Simulation summary

Q: What does DFT-r2SCAN give for Pt₂AcSi₂ (P4/nmm)?
A: The formation enthalpy is -1.11 eV atom⁻¹.

Task: estimate the DFT-r2SCAN result for rhodium monogermanide (RhGe) (Pnma).
Answer: formation enthalpy -0.56 eV atom⁻¹
When it is measured, the formation enthalpy is -113.8 kJ/mol (direct synthesis calorimetry).

Task: estimate the vdW-DF-cx result for Rb₂GeCl₆ (Fm3̄m).
Answer: formation enthalpy -1.58 eV atom⁻¹

Task: estimate the DFT-r2SCAN result for HgTlNaF₆ (I4mm).
Answer: formation enthalpy -2.08 eV atom⁻¹

Q: What does DFT-r2SCAN give for Pd₄P (Cmmm)?
A: The formation enthalpy is -0.43 eV atom⁻¹.

Task: estimate the r2SCAN+rVV10 result for cubic perovskite caesium cadmium bromide (Pm3̄m).
Answer: formation enthalpy -1.48 eV atom⁻¹
Measurements on CsCdBr3 (P63/mmc) find a formation enthalpy of -743 kJ/mol (powder, 298.1 K, solution calorimetry).

Task: estimate the DFT-r2SCAN result for potassium aluminum tetrafluoride (KAlF₄) (P4/mbm).
Answer: formation enthalpy -3.65 eV atom⁻¹

Q: What does DFT-r2SCAN give for KCaRu4P4 (Cmmm)?
A: The formation enthalpy is -0.85 eV atom⁻¹.